Calculated properties

When CdFe2O4 spinel ferrite is calculated with r2SCANh (remark: in its own antiferromagnetic order), the net moment is 0.00 μB per atom. We ran PBE+U on spinel CoCr2O4 (space group Fd-3m) and found that its net moment is 0.43 μB per atom. Experiment gives it a saturation moment per atom of 0.0257 μB (spinel, 4 K). We ran optB86b-vdW on rock-salt VO (space group Fm-3m) (remark: in its own antiferromagnetic order) and found that its net moment is 0.00 μB per atom. When tetragonal BFe14Y2 (space group P4_2/mnm, tetragonal) is calculated with MS2, the net moment is 1.86 μB per atom. In the lab, it shows a saturation moment per atom of 1.74 μB (magnetisation measurement). When orthorhombic FeNdO3 (space group Pnma, orthorhombic) is calculated with BLYP (remark: in its own antiferromagnetic order; 4f moments left out), the net moment is 0.00 μB per atom. When NiTa2O6 (space group P42/mnm) is calculated with vdW-DF3-opt2 (remark: in its own antiferromagnetic order), the net moment is 0.00 μB per atom. When cubic Cu2InMn (space group Fm-3m, cubic) is calculated with r2SCAN0, the net moment is 1.17 μB per atom. Experimentally, Cu2InMn (Fm-3m) has a saturation moment per atom of 1 μB. We ran DFT-PBEsol on LaCoGe3 (space group I4mm) and found that its net moment is 0.00 μB per atom. When GdIn3 (space group Pm-3m) is calculated with vdW-DF2 (remark: in its own antiferromagnetic order), the net moment is 0.00 μB per atom. When C14 ScFe2 (space group P63/mmc) is calculated with MS2, the net moment is 0.99 μB per atom. In experiments on it, the net moment is 0.967 μB/atom (at 4.2 K, by magnetometry). When EuWO4 (space group I41/a) is calculated with PBE0, the net moment is 1.17 μB per atom. We ran HSEsol on perovskite ErFeO3 (remark: in its own antiferromagnetic order; 4f moments left out) and found that its net moment is 0.00 μB per atom. We ran BEEF-vdW on filled skutterudite CeFe4P12 (space group Im-3, cubic) and found that its net moment is 0.00 μB per atom. We ran DFT (LDA) on Ba2YbTaO6 (space group Fm-3m) and found that its net moment is 0.10 μB per atom. We ran revPBE+D3 on heazlewoodite (Ni3S2) (remark: D3 may have made this false) and found that its net moment is 0.00 μB per atom. We ran HSEsol on huntite-type B4Fe3GdO12 (remark: in its own antiferromagnetic order) and found that its net moment is 0.00 μB per atom.